Calculated properties

| Compound | System | Method | Remark | Result | observed |
|---|---|---|---|---|---|
| B33 NiHf | b > c > a | GGA-PBEsol | - | a 3.214 Å; b-axis lattice constant 9.719 Å; unit-cell parameter c 4.027 Å | a = 3.202, b = 9.758, c = 4.095 Å (polycrystal, 295 K, X-ray diffraction, on the paper's own axes) |
| planar-constrained hexagonal h-AlN with 8.33% of the cations replaced by Ca and 4.17% by V | zero stress, one Al42Ca4V2N48 special quasirandom structure (SQS) | GGA-PBEsol | not checked against measurements | lattice constant a 3.354 Å; c lattice parameter 4.223 Å | - |
| wurtzite-structure GaN | unstrained | r2SCAN meta-GGA | - | lattice constant a 3.184 Å; c lattice parameter 5.185 Å | - |
| SrTiO3 crystallized in a perovskite lattice | (111) film, 0% epitaxial strain, P-1 structure, pseudocubic cell with a ≤ b ≤ c | DFT-LDA | not checked against measurements | a 3.847 Å; b lattice parameter 3.848 Å; unit cell parameter c 3.867 Å; Vf.u. 57.26 Å^3; average bond angle at the anions bridging octahedra 171.3 deg; max. cell-angle deviation from 90° 0.2 deg | - |
| Dy-doped layered hexagonal AlN (33.3% of cation sites, layers held flat) | zero stress, one Al32Dy16N48 special quasirandom structure (SQS) | r2SCAN meta-GGA | not checked against measurements | lattice constant a 3.523 Å; c lattice parameter 4.603 Å | - |
| rutile TiO2 with 4 Ti replaced by Si in a supercell of 8 formula units | one quasirandom arrangement, vanishing stress tensor, sp. gr. Cm, ideal rutile crystal axes labeled so that a ≤ b | DFT-LDA | not checked against measurements | a 4.368 Å; b lattice parameter 4.368 Å; unit cell parameter c 2.803 Å; Vf.u. 26.74 Å^3; max. cell-angle deviation from 90° 0.3 deg | - |
| 8-formula-unit SrHfO3 perovskite supercell with 1 La substituted for Sr and 1 N for O | most stable of the arrangements considered, mechanically free, symmetry Pm, pseudocubic a, b, c from shortest to longest | r²SCAN+rVV10 | not checked against measurements | a 4.073 Å; b lattice parameter 4.074 Å; unit cell parameter c 4.089 Å; Vf.u. 67.84 Å^3; average bond angle at the anions bridging octahedra 156.5 deg; max. cell-angle deviation from 90° 0.4 deg | - |
| rutile TiO2 with 2 Ce for Ti in 8 formula units | one quasi-random cell, stress-free, space group P1, the ideal rutile cell's axes a ≤ b | GGA-PBEsol | not checked against measurements; the rutile cell is partly reconstructed | a 4.680 Å; b lattice parameter 4.757 Å; unit cell parameter c 3.102 Å; Vf.u. 34.51 Å^3; max. cell-angle deviation from 90° 1.2 deg | - |
| rock salt-type Al0.67Sc0.33N:Ga (50% of cations) | zero stress, one Ga24Sc16Al8N48 special quasirandom structure (SQS) | GGA-PBEsol | - | lattice constant a 4.290 Å | - |
| anatase polymorph of TiO2 with 1 Be and 1 W incorporated substitutionally at Ti sites for every 8 formula units | most stable configuration found, fully relaxed cell, P1 symmetry, ideal anatase axes with a ≤ b | r²SCAN+rVV10 | not checked against measurements | a 3.769 Å; b lattice parameter 3.793 Å; unit cell parameter c 9.507 Å; Vf.u. 33.97 Å^3; max. cell-angle deviation from 90° 0.2 deg | - |
| planar-constrained hexagonal h-AlN with 8.33% of the cations replaced by Mg and 8.33% by Ti | εxx = εyy = -3% referred to the wurtzite phase's (0001) plane, one SQS realization, Al40Mg4Ti4N48 | r2SCAN meta-GGA | not checked against measurements | lattice constant a 3.056 Å; c lattice parameter 4.618 Å | - |
| orthorhombic Pca2_1 Hf0.5Zr0.5O2:Al (6.25% of cation sites) with compensating vacancies on 1.56% and additional uncompensated vacancies on 3.12% of the O sites | zero stress, one Hf15Zr15Al2O61 special quasirandom structure (SQS) | HSE06 hybrid DFT | not checked against measurements | lattice constant a 5.225 Å; unit-cell parameter b 5.016 Å; c lattice parameter 5.044 Å | - |
| wurtzite-structure Al0.83Sc0.17N with 4.17% of its cation sites occupied by In | zero stress, one Al38Sc8In2N48 special quasirandom structure (SQS) | DFT-LDA | not checked against measurements | lattice constant a 3.175 Å; c lattice parameter 5.002 Å | - |
| rock salt-type Al0.75Sc0.25N:La (4.17% of cations) | zero stress, one Al34Sc12La2N48 special quasirandom structure (SQS) | r²SCAN+rVV10 | not checked against measurements | lattice constant a 4.248 Å | - |
| Ti-doped wurtzite Al0.67Sc0.33N with Ti on 6.25% of cation sites and charge-compensating vacancies on 2.08% of cation sites | zero stress, one Al28Sc16Ti3N48 special quasirandom structure (SQS) | HSE06 hybrid DFT | not checked against measurements | lattice constant a 3.317 Å; c lattice parameter 4.830 Å | - |
| planar-constrained hexagonal h-GaN with 12.5% of the cations replaced by Ca and 12.5% by Si | zero stress, one Ga36Ca6Si6N48 special quasirandom structure (SQS) | r2SCAN meta-GGA | not checked against measurements | lattice constant a 3.383 Å; c lattice parameter 4.647 Å | - |